Calculated properties

Ga2Co2Sr [Fddd] by HSEsol -> calculated Eg^dir 0.302 eV
Nb3In [Pm-3n] by HSE06 hybrid DFT -> density of states N(E) averaged over approximately EF ± 0.2 eV 1.014 states/eV per atom
TiMoSe4 [C2/m], using the HfTiSe4 cell parameters by HSE06 hybrid DFT -> total magnetic moment per atom 0.33 μ_B/atom
Zr2WC2 [P4/mbm] by PET-MAD-S 1.6 (machine-learned potential) -> Hill-averaged shear modulus GH 124.0 GPa, aggregate Young's modulus Y (VRH) 309.5 GPa, elastic constant C11 406.9 GPa, elastic constant C12 137.0 GPa, elastic constant C13 95.27 GPa, elastic constant C33 382.8 GPa
Ca2SbH [P4/nmm] by PBE0 -> calculated bandgap 1.62 eV
ZnBeTe2 [I-42d] by HSE06 hybrid DFT -> calculated Eg^dir 2.863 eV
Pb2CaO5 [P-1] by SCAN (remark: doubtful: it includes the strain energy of another functional's geometry) -> formation energy per atom -1.59 eV/atom
In2Au3Pd3 [Pmmm] by MACE-MPA-0 (machine-learned potential) -> formation energy per atom -0.36 eV/atom
GaAlAg2S4 [I-4] by PBEsol+D3 (remark: doubtful: it includes the strain energy of another functional's geometry) -> formation energy per atom -0.73 eV/atom
BaAs3 [C2/m], +2% strain applied along the [001] axis by PET-OMAD-S (machine-learned potential) -> ΔE vs. the undeformed cell 1.536 meV per atom, axial stress under uniaxial loading (tensile positive) 0.892 GPa
SrZnBiF [P4/nmm], +1% biaxial strain in the (001) plane by HSE06 hybrid DFT -> calculated Eg^dir 0.396 eV, ΔE vs. the undeformed cell 1.235 meV per atom, average of the two in-plane principal stresses (tension taken as positive) 0.905 GPa
Y2SnTe4 [Cm], at 2 GPa by HSE06 hybrid DFT -> calculated Eg^dir 1.026 eV, orientationally averaged effective hole mass (harmonic average) 0.607 m₀
Sn6Ru5Fe [C2/m] by HISS -> total magnetic moment per atom 0.58 μ_B/atom
Ni2Fe7 [P-3m1], +1.2% (0001) biaxial strain by HISS (remark: doubtful: the cells may be in different spin or electronic states, so their differences needn't come from the stated change) -> total magnetic moment per atom 2.46 μ_B/atom
Ag4BaSe3 [Cmcm] by MACE-MPA-0 (machine-learned potential) -> softest optical mode frequency at q = 0 (negative if unstable) 19.44 cm-1
B2 PdTi [Pm-3m], 2.5 GPa by r2SCAN meta-GGA -> cell volume per atom 15.5 Å³ per atom; vs experiment: PdTi (Pm-3m) at ambient pressure: volume 16.08 Å³/atom (diffraction)
K4Cd4As2BiSb [I4mm] by HSE06 hybrid DFT -> formation energy per atom -0.46 eV/atom
ZnCr2N [P63/mmc] by DFT (PBEsol) -> softest optical mode frequency at q = 0 (negative if unstable) 86.88 cm-1
TaAsP [P2/c], +1.6% strain applied along the [010] axis by r2SCAN-L -> calculated bandgap 0.00 eV
Ni3PtFe2 [R-3m] by DFT (PBEsol) -> calculated bandgap 0.00 eV
Cu3Au-type SnPt3, +5.4% shear deformation between [110] and [001] by HISS -> density of states N(E) averaged over approximately EF ± 0.2 eV 0.224 states/eV per atom, Fermi-surface average of vF 4.072 10⁵ m/s, ΔE vs. the undeformed cell 14.16 meV per atom, shearing stress (τ) 5.142 GPa
TaNbS4 [R3m] by optB86b-vdW -> density of states N(E) averaged over approximately EF ± 0.2 eV 0.634 states/eV per atom
GeCl3 [R-3] by evGW0@r2SCAN -> calculated Eg^dir 7.132 eV, median photon energy of the optical transitions 12.53 eV
C48H20Cl4 [P-1] by DD-RSH-CAM -> calculated Eg^dir 3.529 eV
CaF2 [P63/mmc] by HSE06 hybrid DFT -> calculated Eg^dir 8.176 eV; vs experiment: CaF2 (Fm-3m): smallest direct gap 12.1 eV (far-UV reflectance)
Pb4Mn [Fmmm] by WC (remark: not the ground state; doubtful: it includes the strain energy of another functional's geometry) -> formation energy per atom 0.33 eV/atom
CuSc2 [I4/mmm] by DFT-LDA -> density of states N(E) averaged over approximately EF ± 0.2 eV 1.510 states/eV per atom, Fermi-surface average of vF 1.918 10⁵ m/s
W2C [P-31m], +1.6% strain applied along the [0001] axis by TASK -> calculated bandgap 0.00 eV; vs experiment: unstrained W2C (orthorhombic, Pbcn): band gap 0 eV (metallic, no gap)
Al2In3PSb4 [C2], -3% (001) biaxial strain by evGW@r2SCAN -> calculated bandgap 1.14 eV
C14H4S12 [P-1], 6 GPa by DD-r2SCANH -> calculated Eg^dir 1.758 eV
FeNi [R-3m] by r2SCAN+rVV10 -> total magnetic moment per atom 1.75 μ_B/atom; vs experiment: FeNi (alloy, Fm-3m): saturation moment per atom 1.64 μB (magnetic induction)
Fe3Co3Ni2 [Immm] by TASK -> calculated bandgap 0.00 eV